First-principles data

hybrid DFT (HSE06) gives YPSe2S2 (P-1) an ε_∞ of 5.19, a refractive index of 2.28, a Δn of 0.314, a reflectance in the transparent region below the gap of 0.152 and an α_e of 21.3 Å³ per formula unit.

hybrid DFT (HSE06) gives Cs4Mg3H10 (Cmce) an ε_∞ of 3.22, a refractive index of 1.79, a Δn of 0.025, a reflectance in the transparent region below the gap of 0.081 and an α_e of 31.9 Å³ per formula unit.

hybrid DFT (HSE06) gives VSe4 (C2/c) an ε_∞ of 7.89, a refractive index of 2.81, a Δn of 0.656, a reflectance in the transparent region below the gap of 0.226 and an α_e of 20.3 Å³ per formula unit.

hybrid DFT (HSE06) gives PrScO3 (Pnma) an ε_∞ of 4.27, a refractive index of 2.07, a Δn of 0.046, a reflectance in the transparent region below the gap of 0.121 and an α_e of 8.18 Å³ per formula unit. Experiment gives PrScO3 (Pnma) a refractive index of 2.2 (film, ellipsometry at 400 nm).

hybrid DFT (HSE06) predicts that C6H8N2NiO4S (Cmcm) has an ε_∞ of 3.12, a refractive index of 1.77, a Δn of 0.201, a reflectance in the transparent region below the gap of 0.077 and an α_e of 18.4 Å³ per formula unit.

hybrid DFT (HSE06) gives SrLuCuS3 (#63) an ε_∞ of 5.65, a refractive index of 2.38, a Δn of 0.146, a reflectance in the transparent region below the gap of 0.166 and an α_e of 18.3 Å³ per formula unit.

r2SCAN+U and PBEsol+U gives Sr2La2CoW2O12 (#166) (remark: has imaginary modes) an ε_∞ of 5.16, a refractive index of 2.27, a Δn of 0.125, a reflectance in the transparent region below the gap of 0.151, an α_e of 33.5 Å³ per formula unit and a highest polar LO phonon frequency of 869 cm-1.

hybrid DFT (HSE06) gives FeSe2 (Pa-3) an ε_∞ of 11.3, a refractive index of 3.36, a Δn of 0.000, a reflectance in the transparent region below the gap of 0.293 and an α_e of 8.87 Å³ per formula unit.

DFT (r2SCAN) gives lanthanum hafnate (#36) an ε_∞ of 4.30, a lattice contribution to the static dielectric constant of 28.5, a refractive index of 2.07, a Δn of 0.046, a reflectance in the transparent region below the gap of 0.122 and an α_e of 20.0 Å³ per formula unit.

r2SCAN and r2SCAN+rVV10 predicts that BiCuSe2 (#62) has an ε_∞ of 15.8, a lattice contribution to the static dielectric constant of 13.5, a refractive index of 3.97, a Δn of 0.277, a reflectance in the transparent region below the gap of 0.358 and an α_e of 19.5 Å³ per formula unit.

DFT (r2SCAN) predicts that silica (#21) has an ε_∞ of 1.95, a lattice contribution to the static dielectric constant of 1.36, a refractive index of 1.40, a Δn of 0.024, a reflectance in the transparent region below the gap of 0.027 and an α_e of 3.00 Å³ per formula unit. Measurements on SiO2 (amorphous) find an electronic permittivity of 2.13. Measurements on SiO2 (phase not stated) find a refractive index of 1.54 (powder, filler pigment). Measurements on SiO2 (quartz, P3121) find a size of the birefringence of 0.009 (approximate value).

DFT (r2SCAN) predicts that YTa3N6 (#11) (remark: has imaginary modes) has an ε_∞ of 11.4, a refractive index of 3.37, a Δn of 0.310, a reflectance in the transparent region below the gap of 0.294, an α_e of 21.0 Å³ per formula unit and a highest polar LO phonon frequency of 789 cm-1.